DFT results

compound; symmetry; case; method; remark; result; expt.
Cu₂MnSiSe₄; Fmm2; -; DFT-r2SCAN; -; CBM effective mass 0.32 mₑ; -
BaCaBiTaO₆; R3; -; DFT-PBEsol; -; static relative permittivity 39.5; -
Pt₃GeSi₂; Cm; -; r²SCAN+rVV10; -; mean atomic volume 16.1 Å³ per atom; -
KBa₂O₆At; R-3; -; optB86b-vdW; doubtful: it includes the strain energy of another functional's geometry; formation energy from the elements -1.91 eV per atom; -
A15 Nb₃Ir; -; -; DFT-r2SCAN; -; "Voigt-Reuss-Hill Poisson ratio ν_VRH 0.296; aggregate compressional wave velocity VP 5.777 km/s; transverse wave speed cT in a polycrystalline solid 3.109 km/s; θD from elastic constants 401.6 K"; Debye temperature = 409 K (A15)
Mg₄RhPd₂Au; R-3m; uniaxial strain ε = +2% along [0001]; DFT-HSE06; -; calculated energy gap 0.00 eV; -
L21 TiCu₂Al; -; (110)-plane biaxial strain: -1%; DFT-r2SCAN; -; mean atomic volume 13.2 Å³ per atom; unstrained TiCu2Al (Fm-3m): volume = 13.66 Å³/atom (diffraction)
Cu₂HgGeTeSSe₂; P1; -; DFT-PBEsol; -; "ρ 6.449 g/cm3; average nearest-neighbor distance 2.376 angstrom; a-axis length 5.767 angstrom; unit cell dimension b 5.777 angstrom; lattice parameter c 6.848 angstrom; mean distance d_avg of the 4 nearest atoms from the Cu site 2.399 angstrom"; -